First-principles data

1. Hf3Si5C8 [P-4]: DFT (r2SCAN) average volume per atom 12 Å³ per atom
2. Ti2CoCu [P4/mmm], +1% biaxial strain in the (100) plane: EAM (force field) average volume per atom 14 Å³ per atom
3. Ga2NP [P3m1]: DFT (PBEsol) average volume per atom 15 Å³ per atom
4. Hf2TiNbN4 [R3m], +2% biaxial strain in the (0001) plane: PET-OMAD-S (machine-learned potential) average volume per atom 11 Å³ per atom
5. Ba2ZrTiO6 [P4/mmm]: DFT (PBEsol) average volume per atom 14 Å³ per atom
6. AlB7N8 [Amm2]: GFN1-xTB (tight binding) (remark: doubtful: it relaxed to a cell whose proportions differ from the given one's by over 8%) average volume per atom 11 Å³ per atom
7. TaMoN2 [P-6m2]: MACE-MPA-0 (machine-learned potential) average volume per atom 11 Å³ per atom
8. LiScCr2O4 [Pmmm]: PET-OMat-S (machine-learned potential) average volume per atom 12 Å³ per atom
9. rocksalt HfB: optB88-vdW average volume per atom 14 Å³ per atom
10. Ba2SrTi3O9 [Cmmm], at 5 GPa: rigid-ion Morse (force field) average volume per atom 12 Å³ per atom
11. wurtzite AlN [P63mc], -0.75% biaxial strain in the (0001) plane: PBE+D3(BJ) average volume per atom 10 Å³ per atom; vs lab value: unstrained AlN (P63mc): volume 10.43 Å³/atom (diffraction)
12. La2PtAgGe2 [P-6m2]: DFT (PBEsol) average volume per atom 22 Å³ per atom
13. ZrSi5C3Ge3 [Pm]: PET-OMAD-S (machine-learned potential) average volume per atom 15 Å³ per atom
14. Ag3PS3 [R3c]: DFT (PBE) average volume per atom 22 Å³ per atom
15. MnCoPd3Ni3 [P-4m2], +3% biaxial strain in the (100) plane: PET-OMat-S (machine-learned potential) average volume per atom 13 Å³ per atom
16. Cr3Si-type Nb3Sb, +0.8% biaxial strain in the (001) plane: DFT (PBEsol) average volume per atom 18 Å³ per atom; vs lab value: unstrained Nb3Sb (Pm-3n): volume 18.19 Å³/atom (diffraction)
17. VNbCN [R3m], -0.8% biaxial strain in the (0001) plane: MACE-MPA-0 (machine-learned potential) average volume per atom 10 Å³ per atom
18. ordered Mg0.5Zn0.5O [P3m1], -1.5% biaxial strain in the (0001) plane: DFT (PBEsol) average volume per atom 12 Å³ per atom
19. Sc2InGaO6 [R-3], R-3 order with 0% unlike pairs: DFT (PBEsol) average volume per atom 11 Å³ per atom
20. MgGeO2 [P4/nmm]: rVV10 average volume per atom 14 Å³ per atom
21. Ta3W4 [R3]: PET-MAD-S 1.6 (machine-learned potential) average volume per atom 17 Å³ per atom
22. CrMn3Ge4 [R3], -3.6% uniaxial strain along [0001]: DFT (PBE) average volume per atom 13 Å³ per atom
23. W6Mo [Fmmm]: PET-OMat-S (machine-learned potential) average volume per atom 16 Å³ per atom
24. TiNiTe4 [P2/m]: DFT (PBE) average volume per atom 27 Å³ per atom
25. Ni2AuSn [Fm-3m]: DFT (LDA) average volume per atom 14 Å³ per atom
26. Hf2TiO6 [I4/mmm]: DFT (PBEsol) average volume per atom 10 Å³ per atom
27. Sr2TiSnO6 [Fm-3m]: DFT (PBE) average volume per atom 13 Å³ per atom
28. monoclinic Cr3Se4 [C2/m], -1% uniaxial strain along [010]: MS2 average volume per atom 20 Å³ per atom
29. Mg4SSeTe2 [P-42m], -0.5% biaxial strain in the (001) plane: DFT (LDA) average volume per atom 28 Å³ per atom
30. SnSi3C2Ge2 [Pmm2]: DFT (PBE) average volume per atom 17 Å³ per atom
31. ordered In0.2Ga0.8P [R3m], at 1 GPa: SCAN average volume per atom 21 Å³ per atom
32. Ni3Ag3GaBi [Pmm2], at 2.5 GPa: DFT (PBE) average volume per atom 17 Å³ per atom